Sr2Nb5O9 (P4/mmm): theory against experiment

Volume. Measurements give 12.91 Å³/atom (293 K, diffraction) and 12.90 Å³/atom (293 K, diffraction). Calculations give 12.86 Å³/atom with r2SCANh, 12.76 Å³/atom with DFT (PBEsol), 12.86 Å³/atom with r2SCAN+rVV10, 13.18 Å³/atom with DFT (PBE), 12.96 Å³/atom with DFT (r2SCAN) and 13.31 Å³/atom with BEEF-vdW.